| Formula | Space group | System | measured | Functional | Minimum direct band gap Eg (G0W0 on r2SCAN) [eV] | Minimum direct gap minus fundamental gap from G0W0 on top of r2SCAN [eV] |
|---|---|---|---|---|---|---|
| cubic zirconium tungstate | P213 | start: r²SCAN | band gap 4.0 eV | G0W0@r2SCAN | 6.17 | 0.08 |
| PbLa2Se4 | I-42d | start: r²SCAN | PbLa2Se4 (I-43d): band gap 1.26 eV (p-type) | G0W0@r2SCAN | 2.59 | 0.08 |